Calculated properties

Q: What does HSE06 give for Rb2BiOF5 (I4mm) (remark: without LO-TO splitting)?
A: The highest-frequency Γ mode without LO–TO splitting is 700 1/cm.

Q: What does MACE-MPA-0 (machine-learned potential) give for AlSc3O6 (R3) (remark: without LO-TO splitting)?
A: The highest-frequency Γ mode without LO–TO splitting is 642 1/cm.

Task: estimate the PBEsol result for Hf2ZrTi3N6 (C2/m) (+0.8% uniaxial strain along [100]) (remark: without LO-TO splitting).
Answer: highest-frequency Γ mode without LO–TO splitting 560 1/cm

Task: estimate the HSE06 result for InBi (P4/nmm, no. 129) (+2.4% biaxial strain parallel to (001)) (remark: without LO-TO splitting).
Answer: highest-frequency Γ mode without LO–TO splitting 120 1/cm

Task: estimate the PBEsol result for AuAlTe2 (I-42d) (on the lattice of AuGaTe2) (remark: without LO-TO splitting).
Answer: highest-frequency Γ mode without LO–TO splitting 307 1/cm

Task: estimate the PBEsol result for Ba2LaTaO6 (C2/m, no. 12) (remark: without LO-TO splitting).
Answer: highest-frequency Γ mode without LO–TO splitting 771 1/cm

Q: What does PBEsol give for FrNa2AsS4 (I-42m, no. 121) (+1.5% biaxial strain parallel to (100)) (remark: without LO-TO splitting)?
A: The highest-frequency Γ mode without LO–TO splitting is 395 1/cm.

Task: estimate the PET-OMAD-S (machine-learned potential) result for WTaAl6 (C2/m, no. 12) (remark: without LO-TO splitting).
Answer: highest-frequency Γ mode without LO–TO splitting 360 1/cm

Q: What does r2SCAN give for Au2ZnSiS4 (Pmn2_1, no. 31) (remark: without LO-TO splitting)?
A: The highest-frequency Γ mode without LO–TO splitting is 515 1/cm.

Task: estimate the r2SCAN result for GaIn2As2Sb (P3m1, no. 156) (remark: without LO-TO splitting).
Answer: highest-frequency Γ mode without LO–TO splitting 218 1/cm

Task: estimate the HISS result for CsCl-type RhIn (Pm-3m) (+1.6% biaxial strain in the (110) plane) (remark: without LO-TO splitting).
Answer: highest-frequency Γ mode without LO–TO splitting 189 1/cm

Task: estimate the HSE06 result for A15 Ta3Au (+1% biaxial strain parallel to (001)) (remark: without LO-TO splitting).
Answer: highest-frequency Γ mode without LO–TO splitting 248 1/cm

Task: estimate the PBEsol result for Na2LiAs9 (C2/m, no. 12) (remark: without LO-TO splitting).
Answer: highest-frequency Γ mode without LO–TO splitting 418 1/cm

Task: estimate the PBEsol result for Pd7Li (Fm-3m, no. 225) (at the lattice parameters of Pd7Ni) (remark: without LO-TO splitting).
Answer: highest-frequency Γ mode without LO–TO splitting 349 1/cm

Task: estimate the r2SCAN result for CuAu-ordered AgInS2 (remark: without LO-TO splitting).
Answer: highest-frequency Γ mode without LO–TO splitting 292 1/cm

Task: estimate the r2SCAN result for FrScSe2 (P63/mmc) (remark: without LO-TO splitting).
Answer: highest-frequency Γ mode without LO–TO splitting 283 1/cm

Experimentally, CdTe (F-43m) at ambient pressure has a highest zone-centre phonon of 141 cm⁻¹ (Raman scattering).
Q: What does Stillinger-Weber (force field) give for hexagonal CdTe (external pressure of 8 GPa) (remark: without LO-TO splitting)?
A: The highest-frequency Γ mode without LO–TO splitting is 202 1/cm.

Q: What does PET-MAD-S 1.6 (machine-learned potential) give for Li2Ga (Cmcm, no. 63) ([010] axis strained uniaxially by -1%) (remark: without LO-TO splitting)?
A: The highest-frequency Γ mode without LO–TO splitting is 415 1/cm.

Q: What does HSEsol give for alpha′-Ag3In (remark: without LO-TO splitting)?
A: The highest-frequency Γ mode without LO–TO splitting is 157 1/cm.

Task: estimate the HSE06 result for BaRh2Sb2 (I4/mmm, no. 139) (remark: without LO-TO splitting).
Answer: highest-frequency Γ mode without LO–TO splitting 227 1/cm

Task: estimate the r2SCAN result for TlK4CuO2S (P4/mmm, no. 123) (remark: without LO-TO splitting).
Answer: highest-frequency Γ mode without LO–TO splitting 620 1/cm

Task: estimate the SevenNet-l3i5 (machine-learned potential) result for CaCd7O8 (P3m1, no. 156) (remark: without LO-TO splitting).
Answer: highest-frequency Γ mode without LO–TO splitting 438 1/cm

Q: What does PET-OMAD-S (machine-learned potential) give for Pb3Sn3S2Se4 (P-3m1, no. 164) (ε = +2.25% along [1-100], all other strain components zero) (remark: without LO-TO splitting)?
A: The highest-frequency Γ mode without LO–TO splitting is 206 1/cm.

Q: What does HISS give for RhAlF6 (R-3, no. 148) (remark: without LO-TO splitting)?
A: The highest-frequency Γ mode without LO–TO splitting is 698 1/cm.

Task: estimate the PET-MAD-S 1.6 (machine-learned potential) result for Rb2ZnCl4 (I4/mmm) (remark: without LO-TO splitting).
Answer: highest-frequency Γ mode without LO–TO splitting 222 1/cm

Task: estimate the PET-MAD-S 1.6 (machine-learned potential) result for RbLiCdF6 (P312) (remark: without LO-TO splitting).
Answer: highest-frequency Γ mode without LO–TO splitting 463 1/cm

Q: What does GAM give for Li2LaInO4 (I-42m, no. 121) (remark: without LO-TO splitting)?
A: The highest-frequency Γ mode without LO–TO splitting is 522 1/cm.

Q: What does LDA give for PbCdBr2I2 (C2/m, no. 12) (remark: without LO-TO splitting)?
A: The highest-frequency Γ mode without LO–TO splitting is 142 1/cm.

Q: What does r2SCAN give for LaYCu2S4 (P-3m1) (+1.5% biaxial strain in the (11-20) plane, other dimensions held) (remark: without LO-TO splitting)?
A: The highest-frequency Γ mode without LO–TO splitting is 410 1/cm.

Q: What does r2SCAN give for Ba2N2H (C2/c, no. 15) (+2% equibiaxial strain in (001), other strain components zero) (remark: without LO-TO splitting)?
A: The highest-frequency Γ mode without LO–TO splitting is 1299 1/cm.

Task: estimate the r2SCAN result for CdSb2 (I4_122, no. 98) (remark: without LO-TO splitting).
Answer: highest-frequency Γ mode without LO–TO splitting 179 1/cm

Task: estimate the PBEsol result for Pb2SnSe2Te (P3m1, no. 156) (remark: without LO-TO splitting).
Answer: highest-frequency Γ mode without LO–TO splitting 148 1/cm